orthorhombic CmSI [Pmmn, orthorhombic] was studied in r2SCAN with spin-orbit coupling, self-consistent, where its self-consistent anisotropy constant K in r2SCAN equals 1.38 MJ/m³ and its self-consistent anisotropy energy per magnetic atom in r2SCAN equals 0.921 meV. Ni5ZrO4(BO3)2 [Pmc21] was studied in HSE06, where its theoretical band gap equals 3.11 eV. The (0001) surface of ilmenite sodium bismuthate(V) [R-3, rhombohedral] was studied in r2SCAN, where its ionization potential equals 6.05 eV. Ba2Sr2BiSbTe [Pmc21] was studied in r2SCAN+rVV10, where its volume equals 43.1 Å³/atom. The (102) surface of FeRhAl2 [P4/mmm] was studied in PBEsol, where its work function equals 4.80 eV. Within r2SCAN+rVV10, Zr2Ag9As5 [P21/m] (no spin) is found to have a density of 8.78 g/cm³, a cohesive energy of 3.78 eV/atom and a states at Fermi level of 0.215 per eV per atom. Within r2SCAN, cubic Be2Si [Fm-3m, cubic] is found to have a formation energy of 0.25 eV/atom. Within r2SCAN, MnFeGe [Pnma] is found to have a magnetic moment of 1.80 μB/atom. monoclinic GaTi4O8 [Cm, monoclinic] was studied in r2SCAN+U (remark: the magnetic order is undecided), where its largest atomic moment equals 0.34 μB, its magnetisation equals 0.07 T, its size of the spin polarisation at Fermi level equals 77 % and its lead of parallel spins over the best other order equals 0.0 meV per magnetic atom. Within r2SCAN, rhombohedral Cs6MgTl6Sn6 [R-3, rhombohedral] is found to have a volume of 41.8 Å³/atom. tetragonal niobyl phosphate [I-4m2, tetragonal] was studied in r2SCAN, where its volume equals 11.7 Å³/atom. When NbO(PO4) (P4/n) is measured, the volume is 11.97 Å³/atom (298 K, diffraction). Within r2SCANh, GaRhWO6 [P42nm] is found to have a theoretical least direct gap of 1.77 eV and a density of 7.96 g/cm³.